crystal; symmetry; case; theory; remark; E_f [eV atom⁻¹]; lab value
LiAgP2Se6; C2; -; GGA-PBE; doubtful: it includes the strain energy of another functional's geometry; -0.23; -
rock-salt zirconium nitride; -; -; DFT-LDA; -; -2.20; formation enthalpy = -365.5 kJ/mol (298 K)
tungsten rhenium telluride (WReTe₄); P6̄m2; -; PET-OMAD-S (machine-learned potential); doubtful: it includes the strain energy of another functional's geometry; 0.11; -
Ti2PdPtSi4; Pm; -; GGA-PBE; doubtful: it includes the strain energy of another functional's geometry; -0.50; -
TaNbW2S8; P-6m2; -; rev-vdW-DF2; -; -1.07; -
Ta₃Zr₂C₃Si₂; R3m; -; GGA-PBE; doubtful: it includes the strain energy of another functional's geometry; -0.61; -
sodium scandium zinc arsenide (NaScZn₄As₄); P2/m; -; PET-OMat-S (machine-learned potential); -; -0.47; -
tantalum niobium oxide (TaNbO₅); I4mm; -; GGA-PBEsol; -; -2.64; -
B₅P₃AsSb; R3m; -; PET-OMAD-S (machine-learned potential); -; -0.11; -
barium antimonide (BaSb₂); P2₁/m; -; GGA-PBE; -; -0.73; -
titanium vanadium germanide (TiVGe₄); F222; -; r²SCAN; -; -0.25; -
GaAlN2; P3m1; P3m1 order with 17% unlike pairs; PBEsol+D3; doubtful: it includes the strain energy of another functional's geometry; -1.03; -
Pt-Au-Ag-Zn compound PtAuAg₂Zn₄; Pmmm; -; GGA-PBEsol; -; -0.22; -
antimony selenide; Pnnm; -; LAK; doubtful: it includes the strain energy of another functional's geometry; -0.10; Sb2Se3 (Pnma): formation enthalpy = -128 kJ/mol, or -0.265 eV per atom (at 298.15 K, by direct synthesis calorimetry)
TeMoO₆; P4mm; -; GGA-PBEsol; -; -1.41; -
Zr₂HfSiO₈; Cmm2; -; RPBE; doubtful: it includes the strain energy of another functional's geometry; -2.96; -
SnSi₄C₅; R3m; -; PET-OMAD-S+D3(BJ) (machine-learned potential); -; 0.00; -
strontium hafnium niobium oxide (Sr₂HfNbO₆); P4/mmm; -; GGA-PBEsol; -; -3.20; -
Al₄In₄Sb₅As₃; P3m1; -; PBE+D3; doubtful: it includes the strain energy of another functional's geometry; -0.16; -
GaBP₂; R3m; -; MACE-MPA-0 (machine-learned potential); -; -0.12; -
dicalcium ruthenate; Cmce; -; SCAN; doubtful: it includes the strain energy of another functional's geometry; -2.39; -
In₃As₂Sb; P3m1; -; GGA-PBEsol; -; -0.14; -
B2Al4PAs5; Cm; -; WC; doubtful: it includes the strain energy of another functional's geometry; -0.17; -
CaGeCl₄; P4/nmm; -; DFT-LDA; doubtful: it includes the strain energy of another functional's geometry; -1.61; -
scandium tantalate; I4̄m2; -; vdW-DF2; -; -3.54; -
Li-Mg-Ga compound LiMg₁₄Ga; Amm2; -; GGA-PBEsol; -; -0.03; -
SnGe₇C₄; Cm; -; GGA-PBE; -; 0.63; -
Co-Pt-Ni compound Co₂PtNi; Cmmm; -; r²SCAN; doubtful: it includes the strain energy of another functional's geometry; -0.05; -
hafnium tin platinum sulfide (Hf₂SnPtS₈); P2/m; -; PBE+D3(BJ); -; -1.10; -
ZrBrCl; P4/nmm; -; SCAN; doubtful: it includes the strain energy of another functional's geometry; -1.07; -
Cu₃VI₆O₁₈; P1̄; -; PBE+U; -; -0.90; -
Zr₃Si₃N₈; R3; -; GGA-PBEsol; -; -1.25; -